An As_Si center in B2 ruthenium monosilicide (1 in 16) was studied in r²SCAN, where its lattice constant a equals 2.925 Å, its mean distance from the doped site to its 8 nearest neighbours equals 2.558 Å and its change in volume per atom equals 0.911 %.
Ag substituting for Cd (site 2 of 5) in Cd5SSe4 [Cm] (1 in 15) was studied in PBEsol, where its lattice constant a equals 7.377 Å, its lattice constant b equals 4.259 Å, its lattice constant c equals 17.56 Å, its mean distance from the doped site to its 4 nearest neighbours equals 2.571 Å and its change in volume per atom equals -0.808 %.
In the lab, La3InC (Pm-3m) shows a = 5.2 Å (powder X-ray diffraction). Within PBEsol, antiperovskite La3InC is found to have a lattice constant a of 5.165 Å.
Measurements on SrTiO3 (Pm-3m) find a = 3.9 Å (cubic perovskite, ceramic, 298 K, powder XRD) and a density of 5.13 g/cm³ (isometric, single crystal). Within LDA, cubic strontium titanate [Pm-3m] is found to have a lattice constant a of 3.862 Å, a density of 5.291 g/cm³, a mean distance to the nearest neighbour of 2.091 Å and a mean distance from Sr to its 12 nearest neighbours of 2.731 Å.
A P_Ge center in zinc blende Si0.5Ge0.5 [F-43m] (1 in 16) was studied in PBEsol, where its lattice constant a equals 5.535 Å, its mean distance from the doped site to its 4 nearest neighbours equals 2.342 Å and its change in volume per atom equals -1.173 %.
Within PBE, Al2NP [P3m1] is found to have a lattice constant a of 3.487 Å and a lattice constant c of 5.794 Å.
In the lab, Cu2O (Pn-3m) shows a = 4.26 Å (cubic) and a density of 6.1 g/cm³ (Cu2O type, 293 K, X-ray density). Within PBEsol, cuprite (cuprous oxide) is found to have a lattice constant a of 4.225 Å, a density of 6.303 g/cm³, a mean distance to the nearest neighbour of 1.829 Å and a shortest distance between two atoms of 1.829 Å.
Experimentally, NdNi2Si2 (I4/mmm) has a = 4.022, c = 9.598 Å (diffraction). NdNi2Si2 [I4/mmm] was studied in PBEsol, where its lattice constant a equals 3.965 Å, its lattice constant c equals 9.606 Å, its density equals 6.990 g/cm³, its mean distance to the nearest neighbour equals 2.452 Å and its shortest distance between two atoms equals 2.299 Å.
A Ga_Ge center (next to 1 Ge and 3 Sn) in ordered Ge0.75Sn0.25 [P3m1] (1 in 27) was studied in PBE, where its lattice constant a equals 4.209 Å, its lattice constant c equals 7.002 Å, its mean distance from the doped site to its 4 nearest neighbours equals 2.580 Å and its change in volume per atom equals -0.082 %.
A Mn_Zn center in ordered Cd0.5Zn0.5Te [R3m] (25% Mn) was studied in PBE, where its lattice constant a equals 4.537 Å, its lattice constant c equals 22.28 Å, its mean distance from the doped site to its 4 nearest neighbours equals 2.748 Å and its change in volume per atom equals 0.665 %.
Within PBE+D3(BJ), ScVAs2Cl2 [Pm] is found to have a lattice constant a of 6.020 Å, a lattice constant b of 3.449 Å, a lattice constant c of 6.131 Å, a density of 4.130 g/cm³, a mean distance to the nearest neighbour of 2.426 Å and a β of the conventional cell of 90.77 °.
Mo substituting for Hf in TiHfCN [R3m] (1 in 7) was studied in PBE, where its lattice constant a equals 3.141 Å, its lattice constant c equals 15.37 Å, its mean distance from the doped site to its 6 nearest neighbours equals 2.244 Å and its change in volume per atom equals -1.206 %.
In3As2Sb [Cm] was studied in PBE, where its lattice constant a equals 23.27 Å, its lattice constant b equals 4.488 Å, its lattice constant c equals 7.767 Å and its β of the conventional cell equals 109.4 °.
ordered Nb3Al0.5Ga0.5 [Pm-3] was studied in r²SCAN, where its lattice constant a equals 5.166 Å.
A Fe_Zn center in wurtzite zinc sulfide [P63mc] (5.56% Fe) was studied in PBE, where its lattice constant a equals 3.844 Å, its lattice constant c equals 6.304 Å, its mean distance from the doped site to its 4 nearest neighbours equals 2.332 Å and its change in volume per atom equals -0.174 %.
ScTaO4 [Cmmm] was studied in PBEsol, where its lattice constant a equals 6.648 Å, its lattice constant b equals 6.844 Å, its lattice constant c equals 3.107 Å, its density equals 6.810 g/cm³, its mean distance to the nearest neighbour equals 1.994 Å and its shortest distance between two atoms equals 1.956 Å.
Within PBEsol, Te substituting for I (site 4 of 4) in CsRbAg4I6 [Amm2] (8.33% Te) is found to have a lattice constant a of 5.844 Å, a lattice constant b of 10.92 Å, a lattice constant c of 14.13 Å, a mean distance from the doped site to its 2 nearest neighbours of 2.658 Å and a change in volume per atom of -0.810 %.
Zr substituting for Nb in NbSiAs [P4/nmm] (1 in 8) was studied in r²SCAN, where its lattice constant a equals 3.513 Å, its lattice constant c equals 7.977 Å, its mean distance from the doped site to its 9 nearest neighbours equals 2.743 Å and its change in volume per atom equals 1.373 %.
MoSeTe [P-6m2] was studied in PBE+D3(BJ), where its lattice constant a equals 3.383 Å and its lattice constant c equals 13.21 Å.
Ga substituting for Hg (site 1 of 4) in Hg4ZnSe5 [R3m] (8.33% Ga) was studied in PBEsol, where its lattice constant a equals 4.255 Å, its lattice constant c equals 52.49 Å, its mean distance from the doped site to its 4 nearest neighbours equals 2.458 Å and its change in volume per atom equals -0.695 %.
Experimentally, VFeSb (F-43m) has a = 5.826 Å (polycrystal, 300 K, powder XRD). half-Heusler VFeSb was studied in r²SCAN, where its lattice constant a equals 5.752 Å, its density equals 7.976 g/cm³, its mean distance to the nearest neighbour equals 2.491 Å and its mean distance from Sb to its 4 nearest neighbours equals 2.491 Å.
Within PBEsol, vanadium on the Zr site (8-fold site) in Zr3GeO8 [I-42m] (1 in 6) is found to have a lattice constant a of 4.973 Å, a lattice constant c of 10.19 Å, a mean distance from the doped site to its 8 nearest neighbours of 2.108 Å and a change in volume per atom of -2.939 %.
Within r²SCAN, YSc5N6 [P2/m] is found to have a lattice constant a of 5.611 Å, a lattice constant b of 3.238 Å and a lattice constant c of 7.931 Å.
Within r²SCAN, Ga2S2Te [I41md] is found to have a lattice constant a of 7.139 Å and a lattice constant c of 10.23 Å.
A Pb_Ge center in Co3PdGeSi3 [R3] (1 in 4) was studied in PBEsol, where its lattice constant a equals 6.420 Å, its lattice constant c equals 8.102 Å, its mean distance from the doped site to its 13 nearest neighbours equals 2.754 Å and its change in volume per atom equals 2.984 %.
Within PBEsol, an atomically thin sheet of ZrSnS4 is found to have a lattice constant a of 3.629 Å, a lattice constant b of 6.379 Å, a mean distance to the nearest neighbour of 2.547 Å, a height between the outermost atoms of 2.931 Å and a mean distance from S to its 3 nearest neighbours of 2.569 Å.
An O_N center in ordered Ti0.5Zr0.5N [R-3m] (1 in 14) was studied in PBE, where its lattice constant a equals 3.138 Å, its lattice constant c equals 15.36 Å, its mean distance from the doped site to its 6 nearest neighbours equals 2.311 Å and its change in volume per atom equals 0.251 %.
Within PBEsol, a Cr_Mn center (next to 4 Fe and 4 Mn) in Mn3Fe3Co2 [P-4m2] (1 in 12) (remark: doubtful) is found to have a lattice constant a of 3.959 Å, a lattice constant c of 5.620 Å, a mean distance from the doped site to its 8 nearest neighbours of 2.429 Å and a change in volume per atom of 0.370 %.
SnSi2CGe2 [P3m1] (under -2% of biaxial strain in the (0001) plane (on the ordered crystal's own axes)) was studied in PBEsol, where its lattice constant a equals 3.716 Å and its lattice constant c equals 9.398 Å.
NbMoAs2 [P21/m] was studied in PBE, where its lattice constant a equals 6.124 Å, its lattice constant b equals 3.456 Å, its lattice constant c equals 6.529 Å, its density equals 8.140 g/cm³, its mean distance to the nearest neighbour equals 2.555 Å and its β of the conventional cell equals 90.67 °.
Within PBEsol, MgAg2SnS4 [I-4] is found to have a lattice constant a of 5.743 Å and a lattice constant c of 11.25 Å.
As substituting for Ge (next to 2 Ge and 2 Sn) in Sn3SiGe2 [Imm2] (25% As) was studied in PBEsol, where its lattice constant a equals 4.261 Å, its lattice constant b equals 4.425 Å, its lattice constant c equals 17.91 Å, its mean distance from the doped site to its 4 nearest neighbours equals 2.624 Å and its change in volume per atom equals 0.953 %.